Simulation summary

| formula | space group | system | functional | remark | result | experiment |
|---|---|---|---|---|---|---|
| RbScSe2 | P-3m1 | - | GW (G₀W₀@HSE06) | - | computed energy band gap 3.3 eV | - |
| wurtzite MgSe | P63mc | -4.5% biaxial strain in the (10-10) plane | PET-OMat-S (machine-learned potential) | - | E$_{strain}$ 21.77 meV per atom; average in-plane normal stress (+ tensile, − compressive) -2.879 GPa | - |
| chalcopyrite ZnSnAs2 | I-42d | -0.5% biaxial strain in the (001) plane | HSE06 | - | computed energy band gap 0.7 eV | unstrained ZnSnAs2 (I-42d): band gap = 0.73 eV |
| delafossite copper indium oxide | R$\bar{3}$m | - | PBEsol | - | atomic volume 14 Å^3/atom | volume = 13.60 Å³/atom (diffraction) |
| orthorhombic Ca$_{2}$PtAu | Amm2 | - | rev-vdW-DF2 | - | atomic volume 24 Å^3/atom | - |
| tetragonal Fr$_{2}$MoOI$_{5}$ | I4mm | -1.5% uniaxial strain parallel to [110] | LAK | not the ground state | maximum local spin moment 0.901 μ_B | - |
| Mg2C | Fm-3m | +3% biaxial strain in the (001) plane, other dimensions held | vdW-DF-cx | - | computed energy band gap 0.6 eV | - |
| monoclinic Fe$_{2}$CoPd$_{3}$ | P2/m | - | LDA | - | magnetic moment per atom 1.4 μB per atom | - |
| hexagonal SrPdCd | P$\bar{6}$m2 | - | vdW-DF3-opt1 | doubtful: it includes the strain energy of another functional's geometry | formation enthalpy -0.5 eV atom⁻¹ | - |
| orthorhombic Ca$_{3}$SeC$_{3}$ | Cmmm | - | PBEsol+D4 | - | atomic volume 20 Å^3/atom | - |
| monoclinic PtTeCl$_{2}$ | P2$_{1}$/m | - | SCAN+rVV10 | - | CBM effective mass 0.42 m₀ | - |
| Ba2FeH6 | Fm-3m | - | TPSSh | - | computed smallest direct gap 2.707 eV | - |